Computed values

* Cd2Mn3O8 (C2/m, No. 12): r2SCAN meta-GGA largest site-resolved magnetic moment 2.54 Bohr magnetons, μ_0M 0.00 T, energy advantage of parallel spin alignment over the best alternative arrangement -2 meV per magnetic atom
* MnAu2 (I4/mmm): r2SCAN meta-GGA (remark: the magnetic order is undecided) largest site-resolved magnetic moment 4.15 Bohr magnetons, μ_0M 0.98 T, magnitude of the spin polarisation P at the Fermi energy 14 %, energy advantage of parallel spin alignment over the best alternative arrangement 2 meV per magnetic atom [experiment: ordered moment 3.6 μB (powder, for Mn, 0 K, neutron diffraction), saturation moment per atom 1.13 μB (tetragonal, in a saturating field, field-induced ferromagnetic state, fields up to 300 kOe, pulsed-field magnetization)]
* CdPuO4 (C2/m, No. 12): r2SCAN meta-GGA (remark: the magnetic order is undecided) largest site-resolved magnetic moment 1.95 Bohr magnetons, μ_0M 0.31 T, energy advantage of parallel spin alignment over the best alternative arrangement 0.0 meV per magnetic atom
* FeGa4 (Im-3m, No. 229): r2SCAN meta-GGA largest site-resolved magnetic moment 1.91 Bohr magnetons, μ_0M 0.25 T, magnitude of the spin polarisation P at the Fermi energy 66 %, energy advantage of parallel spin alignment over the best alternative arrangement 216 meV per magnetic atom
* Ba2NbO4 (I4/mmm, No. 139): r2SCAN+rVV10 largest site-resolved magnetic moment 0.29 Bohr magnetons, μ_0M 0.00 T, magnitude of the spin polarisation P at the Fermi energy 0.00 %, energy advantage of parallel spin alignment over the best alternative arrangement -11 meV per magnetic atom
* NiAs2O4 (P4_2/mbc, No. 135): r2SCAN+U largest site-resolved magnetic moment 1.70 Bohr magnetons, μ_0M 0.00 T, energy advantage of parallel spin alignment over the best alternative arrangement -7 meV per magnetic atom
* CaLaN4 (P4/mmm, No. 123): r2SCAN+rVV10 largest site-resolved magnetic moment 0.19 Bohr magnetons, μ_0M 0.00 T, magnitude of the spin polarisation P at the Fermi energy 0.00 %, energy advantage of parallel spin alignment over the best alternative arrangement -8 meV per magnetic atom
* K24Ag7FeF48 (P-1, No. 2): r2SCAN meta-GGA (remark: the magnetic order is undecided) largest site-resolved magnetic moment 4.01 Bohr magnetons, μ_0M 0.08 T, energy advantage of parallel spin alignment over the best alternative arrangement -1 meV per magnetic atom